Computed values

Formula; Symmetry; System; Functional; Remark; Result; observed
antifluorite Mg2Pb; -; under 6 GPa; PET-OMat-S (machine-learned potential); -; V/N 24.1 A^3/atom; Mg2Pb (Fm-3m) at ambient pressure: volume = 26.62 Å³/atom (diffraction)
CsAuAgCl3; Ama2; -; BLYP; -; m_e* 0.88 m_0; -
Janus SnSSe; P3m1; -; PBEsol; -; calculated minimum vertical band gap 1.096 eV; -
trigonal Ca2MgF6; P-3m1; -; HSE06@PBE; -; calculated electronic band gap 8.48 eV; -
w-BN; P63mc; +2.25% shear, axes [1-100] and [11-20]; non-SCC DFTB (tight binding); -; "strain energy per atom 3.118 meV per atom; shear stress 6.966 GPa"; -
AgBiO2; Pmc21; +2% biaxial strain in the (001) plane, other dimensions held; HSE06@PBE; -; calculated minimum vertical band gap 1.782 eV; -
rhombohedral HfZr3CN3; R3m; -; PBE; -; "a-axis lattice constant 3.260 angstrom; cell length c 32.00 angstrom; density 8.563 g cm⁻³; mean distance to the closest neighbouring atom 2.284 angstrom; shortest N–X distance (X in the first shell) 2.261 angstrom; maximum first-shell N–neighbour separation r_max 2.368 angstrom"; -
rhombohedral HfZr2NbO8; R-3m; under 2.5 GPa; PET-OMat-S (machine-learned potential); -; V/N 10.9 A^3/atom; -
α-RbAlF4; P4/mbm; -; LAK; doubtful: it includes the strain energy of another functional's geometry; E_form -3.73 eV/atom; -
GeSb2Te4; -; ultrathin sheet, +2% in-plane biaxial strain; CHGNet 0.3.0 (machine-learned potential); -; "strain energy per atom 1.780 meV per atom; avg. in-plane σ_2D (tension > 0) 0.550 N/m"; -
trigonal Cd5HgTe6; P3m1; -; Stillinger-Weber (force field); -; "G_H 18.94 GPa; Hill Young's modulus E_H 49.49 GPa; second-order elastic constant C11 69.26 GPa; second-order elastic constant C12 30.87 GPa; second-order elastic constant C13 27.61 GPa; second-order elastic constant C33 72.44 GPa"; -
tetragonal Pb2CGe; P-4m2; -; MACE-MPA-0 (machine-learned potential); -; "G_H 17.26 GPa; Hill Young's modulus E_H 46.84 GPa; second-order elastic constant C11 85.39 GPa; second-order elastic constant C12 34.15 GPa; second-order elastic constant C13 47.55 GPa; second-order elastic constant C33 63.03 GPa"; -
monoclinic Zr2SnPtS8; C2/c; -; r2SCAN+SOC; doubtful: it includes the strain energy of another functional's geometry; energy relative to the C2/m ordering with 67% unlike pairs -6.050 meV per atom; -
tetragonal CsAgMgSe2; P-4m2; -; PET-OMat-S+D3(BJ) (machine-learned potential); -; V/N 30.6 A^3/atom; -
trigonal W2ZrC3; P-3m1; in the unit cell of Hf2ZrC3; PBE; -; "mean distance to the closest neighbouring atom 2.305 angstrom; avg. NN distance at the W site (6 neighbors) 2.293 angstrom"; -
rhombohedral ordered Ge0.125Si0.875; R3m; -; SCAN; -; calculated electronic band gap 0.78 eV; -